[DFT (PBE)] Li₅Al₄ (#12), Ge(Al) (next to 3 Al and 11 Li), 1 in 32: substitution energy = -0.3 eV
[DFT (PBEsol)] YScFe₄ (#216), V(Fe)⁰, 24-atom cell: density of states within about 0.4 eV of the Fermi level = 1.044 states/eV per atom, spin polarisation near the Fermi level = -17.64 %, net spin moment of the cell = 19.94 μB, largest spin moment on one atom = 1.680 μB
[SCAN] GaAl₃PSb₂As (#6), Te(Sb) (next to 4 Al), 1 in 8 (remark: doubtful: it includes the strain energy of another functional's geometry): substitution energy = 0.3 eV
[PET-MAD-S 1.6 (machine-learned potential)] TaNbN (#129): formation energy = -0.9 eV per atom
[HSE06@PBE] GeSi₂N₄ (#11): calculated widest gap near the Fermi level = 5.236 eV, calculated gap between filled and empty levels = 5.236 eV
[DFT-LDA] Bi₃As₅ (#160), Hᵢ⁰, 32-atom cell, Bi-rich (remark: doubtful: it includes the strain energy of another functional's geometry): formation energy = 0.5 eV
[DFT (r2SCAN)] MgZn2Te3 (Cm), Al substituting for Mg (site 2 of 2), 25% Al: calculated widest gap near the Fermi level = 1.766 eV, calculated gap between filled and empty levels = 0.000 eV
[HSE06@PBE] BiSbSe₃ (#62): calculated smallest direct gap = 1.349 eV
[DFT (PBE)] Cd₃ZnTeSe₃ (#160): density = 5.361 g/cm³, mean distance to the nearest neighbour = 2.601 Å, lattice constant a = 8.741 Å, lattice constant c = 10.77 Å, mean distance from Te to its 4 nearest neighbours = 2.777 Å, mean distance from Se to its 4 nearest neighbours = 2.654 Å
[vdW-DF-cx] tetragonal BiOBr (P4/nmm): volume = 20 Å³ per atom; vs observed: volume = 20.64 Å³/atom (diffraction)
[WC] W₃MoO₁₂ (#99), V(W)⁰ (site 2 of 3), 32-atom cell, from the pure elements (remark: doubtful: it includes the strain energy of another functional's geometry): formation energy = 19.1 eV
[DFT (PBEsol)] SnSiO₄ (#113), (100) slab, 9.1 Å film (remark: doubtful: it includes the strain energy of another functional's geometry): surface energy = 1.3 J/m²
[DFT (PBE)] TiHfCN (P4/mmm), (110) surface, 6.8 Å film: mean distance to the nearest neighbour = 2.164 Å, distance between the film's outermost nuclei = 4.589 Å, shortest distance between two atoms = 2.040 Å
[DFT (PBE)] SbVTe₂Se₂, 2D form: work function = 5.0 eV
[DFT (r2SCAN)] Ta₅NbO₁₅ (#1): mean distance from Nb to its 5 nearest neighbours = 1.981 Å
[RPBE] InGaAl₂As₂Sb₂ (#6): volume = 29 Å³ per atom
[rSCAN] SiGe5N8 (Pm), neutral Ge vacancy (site 4 of 5), 28-atom cell, from the pure elements (remark: doubtful: it includes the strain energy of another functional's geometry): formation energy = 9.4 eV
[BLYP] TiVMo2O8 (P-1) (remark: doubtful: it includes the strain energy of another functional's geometry): formation energy = -2.4 eV per atom
[LDA+SOC] Mg₃Au (#194), (0001) slab, 8.6 Å film: work function = 3.4 eV
[DFT (r2SCAN)] GeSi5N8 (I-4), neutral Si vacancy (site 1 of 2), 28-atom cell: net spin moment of the cell = 4 μB, largest spin moment on one atom = 0.543 μB
[revPBE] rhombohedral aluminum carbide, V(Al)⁰ (site 1 of 2), 28-atom cell (remark: doubtful): net spin moment of the cell = 0.998 μB
[DFT-LDA] In₄TeSeS₂ (#8), 2D form, 2 layers: calculated smallest direct gap = 0.979 eV
[DFT (PBEsol)] thorium germanate (#88), (001) slab, 11.5 Å film: electron affinity = 3.0 eV
[DFT (r2SCAN)] Sn₂SiGeO₈ (#71): volume = 10 Å³ per atom
[AM05] GeSi7 (Pm), B substituting for Si (site 1 of 7), 1 in 28 (remark: doubtful: it includes the strain energy of another functional's geometry): substitution energy = 0.7 eV
[rev-vdW-DF2] Ge₂InSbSe₅ (#156), Si(Sb), 1 in 4 (remark: doubtful): substitution energy = 0.1 eV
[DFT (PBEsol)] aluminum arsenide (#119), under -1% of biaxial strain in the (001) plane: lattice constant a = 3.974 Å, lattice constant c = 5.750 Å
[DFT-LDA] CdHfCl₆ (#146), 2D form, 2 layers (remark: doubtful: the reference from which the result counts may be unsound): electron affinity = 4.6 eV
[DFT (r2SCAN)] Si5C4Ge (I-4m2): density of states within about 0.4 eV of the Fermi level = 0.141 states/eV per atom
[DFT-LDA] Sc₂Co₂SnSi (#42) (remark: doubtful: it includes the strain energy of another functional's geometry): formation energy = -0.4 eV per atom
[DFT (r2SCAN)] SrCaPCl (#123): volume = 27 Å³ per atom
[GW (G0W0@PBE)] Bi4Se3S3 (P2/m): calculated band gap = 0.6 eV